Within GGA-PBEsol, Cu2CdSnSeTe3 (space group Cm) is found to have an energy of formation of -0.20 eV/atom.
Ba2ScZrO6 (space group Fm-3m) was studied in LDA, where its energy of formation equals -3.42 eV/atom.
Within AM05, Al₄As₃Sb (space group R3m) (remark: doubtful: it includes the strain energy of another functional's geometry) is found to have an energy of formation of -0.30 eV/atom.
InAl₂PAs₂ (space group I4̄m2) (under an applied pressure of 2 GPa) was studied in GGA-PBEsol (remark: without LO-TO splitting), where its top optical phonon equals 407 cm-1.
Within HSE06, Al₂Ga₂SnSb₂Te (space group C2) is found to have a volume of 29.7 Å³/atom.
BaSrCu₂P₂ (space group P3̄m1) was studied in GGA-PBEsol, where its bulk modulus equals 71 GPa.
ZnCdN₄F₄ (space group C2/m) was studied in HSE06+D3(BJ), where its energy of formation equals -1.37 eV/atom.
BaY3Pd (space group Pm-3m) was studied in LAK, where its density of states within about 0.2 eV of the Fermi level equals 1.329 states/eV per atom.
RbBaSbCl₆ (space group P312) was studied in GGA-PBEsol, where its volume equals 36.6 Å³/atom.
Within r²SCAN, Y₂RuNiZn (space group Imm2) is found to have a lattice constant a of 4.113 Å, a lattice constant b of 8.261 Å, a lattice constant c of 5.614 Å, a density of 7.016 g/cm³ and a mean distance to the nearest neighbour of 2.640 Å.
Within OFR2, W₂B (space group I4/mcm) is found to have a volume of 12.2 Å³/atom. As measured, it has a volume of 12.26 Å³/atom (diffraction).
Within PET-OMat-S+D3(BJ) (machine-learned potential), AuAlS₂ (space group P2/c) is found to have a bulk modulus of 84 GPa.
KY₂NbO₆ (space group C2/m) was studied in r²SCAN (remark: without LO-TO splitting), where its top optical phonon equals 800 cm-1.
Within rVV10, α-PbO (uniaxial [100] strain of +1.6%) is found to have a lowest optical phonon at the zone centre (negative if imaginary) of 80.98 cm⁻¹.
Within PET-MAD-S 1.6 (machine-learned potential), HgTe (space group P6₃/mmc) is found to have a volume of 28.9 Å³/atom. In the lab, HgTe (F-43m) shows a volume of 33.85 Å³/atom (diffraction).
Within HSE06, MnNi₃Ga₂ (space group P3̄m1) is found to have a computed band gap of 0.00 eV.